Calculated properties

- monoclinic Sc3BiSe4Te2 [Cm, no. 8]: r2SCAN0 calculated lowest direct bandgap 2.548 eV
- monoclinic RbCsAg2Au2P2 [C2, no. 5]: AM05 calculated band gap 1.0 eV
- tetragonal Ti2V2Ir [I4/mmm, no. 139]: GAM average volume per atom 15 Å³ per atom
- tetragonal SrNiGeN [P4/nmm, no. 129]: HSEsol+SOC (remark: doubtful) density of states N(E) averaged over approximately E_F ± 0.2 eV 0.163 states/eV per atom
- trigonal Ga2NP [P3m1, no. 156]: DFT-LDA E_f -0.3 eV atom⁻¹
- trigonal CaAu2AgZn2 [P-3m1, no. 164]: r2SCAN meta-GGA average volume per atom 19 Å³ per atom
- hexagonal BaPtSb [P-6m2, no. 187]: rSCAN calculated band gap 0.0 eV; vs experiment: band gap 0 eV (a metal, no gap)
- AgCuCdSiTe4 [I-4]: SevenNet-l3i5 (machine-learned potential) E_f -0.2 eV atom⁻¹
- ZnScAsSe [R3m]: MVS electron effective mass m* 1.03 mₑ
- orthorhombic W2MoAl [Ama2, no. 40]: PET-MAD-S 1.6 (machine-learned potential) modulus of rigidity (Hill average) 140.8 GPa, Young's modulus (Voigt–Reuss–Hill average) 346.0 GPa, Voigt-Reuss-Hill Poisson ratio ν_VRH 0.229, aggregate compressional wave velocity V_P 5.497 km/s, v_t (polycrystal) 3.260 km/s, θ_D from the mean sound velocity 432.3 K
- scheelite-type calcium tungstate, uniaxial [001] strain of +3%, laterally clamped: HSE06 hybrid DFT calculated lowest direct bandgap 5.848 eV, strain energy per atom 4.129 meV per atom, σ_uniaxial (tensile > 0) 3.223 GPa
- tetragonal B2PAs [I-42d, no. 122]: r2SCAN meta-GGA static dielectric constant κ 9